We ran DFT (PBEsol) on Ti3RuZnCd (I4/mmm) and found that its energy of formation is -0.27 eV per atom.
We ran DFT-LDA on PdSiGe (Pmn21) and found that its energy of formation is -0.31 eV per atom.
We ran r2SCAN meta-GGA on InGa3As2Bi2 (Amm2) and found that its energy of formation is -0.16 eV per atom.
When Li2ZnSi (F-43m) is calculated with SCAN, the energy of formation is -0.28 eV per atom.
When MgSiS3 (R-3) is calculated with r2SCAN+D3(BJ)-ATM, the energy of formation is -1.06 eV per atom.
We ran DFT (PBEsol) on GaAl3As2Sb2 (P3m1) and found that its energy of formation is -0.21 eV per atom.
When ZrSc5Ru2Pt4 (I4/mmm) is calculated with MACE-MPA-0 (machine-learned potential), the energy of formation is -1.01 eV per atom.
When Al2ScPd3 (P4/mmm) is calculated with r2SCAN+SOC, the energy of formation is -0.91 eV per atom.
We ran MACE-MPA-0+D3(BJ) (machine-learned potential) on Lu2S2BrI (Pmm2) and found that its energy of formation is -2.10 eV per atom.
We ran OFR2 on CaSnSeTe (Pmm2) and found that its energy of formation is -1.10 eV per atom.
We ran r2SCAN-L on TaRu2Al (I-4m2) and found that its energy of formation is -0.41 eV per atom.
We ran BLYP on YScO3 (Pnma) and found that its energy of formation is -3.81 eV per atom.
When Zr2Si3C4Ge (I-4m2) is calculated with PBEsol+SOC (remark: doubtful: it includes the strain energy of another functional's geometry), the energy of formation is 0.11 eV per atom.
When In2AlGaN3As (Pm) is calculated with DFT (PBEsol), the energy of formation is -0.21 eV per atom.
When Al2SiO5 (Pnnm) is calculated with SevenNet-0 (machine-learned potential), the energy of formation is -2.97 eV per atom. Experiment gives it a formation enthalpy of -2591.9 kJ/mol (andalusite, 298 K, adjusted within uncertainties for consistency among polymorphs, calorimetry and phase equilibria).
We ran HSE06+D3(BJ) on ordered VTe1.75Se0.25 (P3m1) and found that its energy of formation is -0.55 eV per atom.
We ran DFT-LDA on ordered AlAs0.2Sb0.8 (I-4m2) (remark: doubtful: it includes the strain energy of another functional's geometry) and found that its energy of formation is -0.19 eV per atom.
We ran MACE-MPA-0 (machine-learned potential) on In5P2AsN2 (R3m) and found that its energy of formation is 0.03 eV per atom.
When ZrTeHI (R3m) is calculated with r2SCAN meta-GGA (remark: doubtful: it includes the strain energy of another functional's geometry), the energy of formation is -1.00 eV per atom.
We ran PET-OMAD-S (machine-learned potential) on AuCuInGaTe4 (I-4) and found that its energy of formation is -0.18 eV per atom.
When EuAgSF (P4/nmm) is calculated with SevenNet-l3i5 (machine-learned potential), the energy of formation is -1.99 eV per atom.
When Sc2CdGa3 (P3m1) is calculated with SOGGA, the energy of formation is -0.54 eV per atom.
When L12 Pd3Au is calculated with optB88-vdW, the energy of formation is -0.05 eV per atom.
We ran r2SCAN+D3(BJ) on MgInGaHfO6 (R3) and found that its energy of formation is -2.68 eV per atom.
We ran r2SCAN meta-GGA on MgCdZn2Te2S2 (Cm) and found that its energy of formation is -0.84 eV per atom.
When Al4La (I4/mmm) is calculated with HSE06 hybrid DFT (remark: doubtful: it includes the strain energy of another functional's geometry), the energy of formation is -0.22 eV per atom. In the lab, Al4La (β') shows a formation enthalpy of -176 kJ/mol, or -0.365 eV/atom.
When Mg2Al2S3Te2 (P-3m1) is calculated with MACE-MPA-0+D3(BJ) (machine-learned potential), the energy of formation is -1.05 eV per atom.
When CsCl-type IrAl is calculated with DFT-LDA, the energy of formation is -0.97 eV per atom. Measurements on it find a formation enthalpy of -185.5 kJ/mol (powder, direct synthesis calorimetry).
When Zr2NiIn (P4/mmm) is calculated with DFT (PBEsol), the energy of formation is -0.36 eV per atom.
When CaY2Ag2Au (I4mm) is calculated with DFT-LDA (remark: doubtful: it includes the strain energy of another functional's geometry), the energy of formation is -0.52 eV per atom.
We ran BEEF-vdW on NbMo5Pt2 (P-4m2) and found that its energy of formation is -0.14 eV per atom.
We ran rev-vdW-DF2 on K2ThPbSeS3 (Pm) and found that its energy of formation is -1.50 eV per atom.